Task: estimate the r²SCAN+U+rVV10 result for monoclinic VCuRb₂I₆ (C2, #5).
Answer: mean Bader basin volume V_Bader of Rb 30.4 Å3, mean Bader basin volume V_Bader of Cu 16.4 Å3, mean Bader basin volume V_Bader of V 12.0 Å3 and mean Bader basin volume V_Bader of I 45.6 Å3

Task: estimate the DFT-r2SCAN result for tetragonal Ga₂Co₂Ca (I4/mmm, #139).
Answer: orbital-resolved DOS at EF for Ca 3d (eV⁻¹ per Ca atom) 0.12, orbital-resolved DOS at EF for Co 3d (eV⁻¹ per Co atom) 0.30, orbital-resolved DOS at EF for Ga 4s (eV⁻¹ per Ga atom) 0.004 and orbital-resolved DOS at EF for Ga 4p (eV⁻¹ per Ga atom) 0.23

Q: What does DFT-r2SCAN give for SrSc2S4 (Cmcm)?
A: The effective mass of holes in the c direction is 0.69 m_0, the effective hole mass parallel to a is 1.4 m_0 and the mh* (∥ b) is 1.5 m_0.

Q: What does r²SCAN+rVV10 give for tetragonal SnCs₂I₂Cl₄ (I4/mmm, #139)?
A: The electron band mass is 0.42 m_0.

Task: estimate the DFT-r2SCAN result for Y2PdAu (Amm2).
Answer: product of resistivity and electron mean free path along the least favourable axis 24.8 ×10⁻¹⁶ Ω m²

Task: estimate the r²SCAN+rVV10 result for monoclinic PbTlK₂Cl₆ (P2₁/c, #14).
Answer: K 3p orbital occupancy per atom 6.0, DOS-weighted average of E − EF over occupied K 3p states -12.92 eV, Tl 6s orbital occupancy per atom 1.5, DOS-weighted average of E − EF over occupied Tl 6s states -4.50 eV, Tl 6p orbital occupancy per atom 1.1 and Pb 6s orbital occupancy per atom 1.9

Task: estimate the DFT-r2SCAN result for hexagonal Ga₆In₂Mg (P6/mmm, #191).
Answer: density of states at the Fermi energy 0.33 per eV per atom

Q: What does DFT-HSE06 give for NH4(HF)4F (I41/a)?
A: The calculated energy gap is 9.85 eV.

Task: estimate the DFT-r2SCAN result for tetragonal AlZn₃Zr₄ (P4/mmm, #123).
Answer: spectral extent of optical hyperbolicity 0.00 eV and mean imaginary dielectric constant ε₂ due to interband transitions at wavelengths of 800 to 2500 nm 35

Q: What does DFT-r2SCAN give for hexagonal CaF₂ (P6̄2m, #189)?
A: The cell volume per atom is 12.1 Å³/atom.
Measurements on CaF2 (Fm-3m) find a volume of 13.59 Å³/atom (diffraction).

Q: What does DFT-r2SCAN give for triclinic MoSmO₄Br (P1̄, #2)?
A: The electron band mass is 1.40 m_0.

Q: What does r²SCAN+rVV10 give for Ba4GaI2Br (P2/m)?
A: The real part of the relative permittivity at 633 nm is 1.1 and the imaginary part of the dielectric function at 633 nm is 4.1.